Calculated properties

Experimentally, La3NbO7 (phase not stated) has a band gap of 3.9 eV (powder). According to HSE06@PBE, La3NbO7 (Cmcm) has a calculated bandgap of 4.75 eV.

According to r2SCAN+D3(BJ)-ATM, TaNbWSe2S4 (Cm) has a calculated bandgap of 0.00 eV.

Measurements on InGaO3 (C2/m) find a band gap of 3.3 eV (β-Ga2O3 type, approximate). At the DFT-LDA level, monoclinic InGaO3 shows a calculated bandgap of 1.60 eV.

Measurements on bulk BP (F-43m) find a band gap of 2.1 eV (indirect). At the HSE06@PBE level, zincblende boron monophosphide(110) (t_film = 20.9 Å) shows a calculated bandgap of 1.17 eV.

At the PW91 level, the (110) surface of AlScGaN3 (I4mm) (8.6 Å film) shows a calculated bandgap of 1.57 eV.

According to HSE06@PBE, ordered Zr0.5Hf0.5O2(010) (Pmmn) (t_film = 7.1 Å) has a calculated bandgap of 5.46 eV.

At the DFT (PBEsol) level, LiScNCl (R3m) shows a calculated bandgap of 3.51 eV.

At the WC level, Ba2TiNbS6 (P-3m1) shows a calculated bandgap of 0.00 eV.

According to PBE0@PBE, ordered ZnS0.5Se0.5(11-20) (R3m) (t_film = 3.9 Å) has a calculated bandgap of 4.44 eV.

Experimentally, bulk MgCu2O3 (Pmmn) has a band gap of 1.0 eV. According to DFT (PBEsol), MgCu2O3(100) (Pmmn) (t_film = 6.0 Å) has a calculated bandgap of 0.00 eV.

According to HSE06 hybrid DFT, IClF6 (Cm) has a calculated bandgap of 2.97 eV.

According to HSE06 hybrid DFT, ordered Cd0.5Hg0.5Se(11-20) (P3m1) (t_film = 8.7 Å) has a calculated bandgap of 1.93 eV.